Simulation summary

## GeSi2N4 in I-42d, neutral Si-on-Ge antisite, 28-atom cell, from the pure elements
LDA results
remark: doubtful: it includes the strain energy of another functional's geometry
defect formation energy: -2.18 eV

## AlMoSi in P3212, (0001) surface plane, 4.4 Å film
GGA-PBEsol results
average nearest-neighbor distance: 2.524 angstrom
film thickness measured between the outermost atomic centers: 2.594 angstrom
smallest interatomic separation: 2.434 angstrom

## ordered Mg0.25Zn0.75Cl2 in P1
HSEsol results
calculated energy band gap: 5.73 eV

## SnGe in R-3m
GGA-PBE results
a: 4.401 angstrom
lattice constant c: 21.55 angstrom
density: 5.276 g/cm^3
average nearest-neighbor distance: 2.598 angstrom
minimum pair distance r_min (H atoms omitted): 2.500 angstrom

## ordered CuI0.25Cl0.75 in P-43m
WC results
CBM effective mass: 0.19 mₑ

## CdO in F-43m, (110) surface plane, 14.6 Å film
PBE+D3 results
ionization energy: 5.55 eV

## H2Mg2SiO5 in Cm, neutral H vacancy (V_H) (site 1 of 2), 40-atom cell
rSCAN results
remark: doubtful: a label or description may not fit the structure that was computed
calculated maximum gap around the Fermi energy: 4.357 eV
calculated energy separation between the highest filled and lowest empty states: 0.093 eV

## Ta2O5, (010) slab, about 13 Å thick
GGA-PBEsol results
a: 3.844 angstrom
unit cell dimension b: 3.866 angstrom
average nearest-neighbor distance: 1.930 angstrom
geometric thickness (center to center of the outermost atoms): 11.01 angstrom

## ordered MoAs0.5P0.5 in Pmn21
MACE-MPA-0 (machine-learned potential) results
Hill shear modulus: 114.0 GPa
E_Hill: 289.7 GPa
Poisson's ratio (Hill): 0.270
longitudinal acoustic velocity (polycrystalline average): 6.707 km/s
polycrystalline transverse sound velocity: 3.765 km/s
Debye temperature (elastic): 501.8 K

## Al2PCl in Pmn21, two-dimensional crystal, 1 layer
HSE06@PBE results
ionization energy: 6.39 eV

## TaTiSiGe in Pmm2
r²SCAN results
remark: doubtful: it includes the strain energy of another functional's geometry
formation enthalpy: -0.30 eV/atom

## Ge3SiO8 in R-3, Al substituting for Ge, 1 in 6
GGA-PBEsol results
remark: doubtful: the moment doesn't fit the electron count, so bands are partly filled on this k-mesh
cell spin magnetic moment: 0.656 μB
largest on-site spin moment: 0.046 μB

## Mo2Nb in P-3m1, (10-10) surface plane, 7.7 Å film
r²SCAN results
average nearest-neighbor distance: 2.579 angstrom
film thickness measured between the outermost atomic centers: 6.093 angstrom
smallest interatomic separation: 2.535 angstrom

## CdCl2 in R-3m, two-dimensional crystal, 1 layer
PBE+D3(BJ) results
calculated lowest direct band-gap energy E_dir: 3.950 eV
experimental value: bulk CdCl2 (R-3m): band gap 6.4 eV (single crystal, near-normal-incidence reflectance)

## corundum V2O3 in R-3c, (0001) surface plane, 9.5 Å film
PBEsol+U results
magnetization M: 0.80 Bohr magnetons per atom

## MoSTe in Cm, two-dimensional crystal, 2 layers
PBE+D3(BJ) results
remark: doubtful
ionization energy: 4.49 eV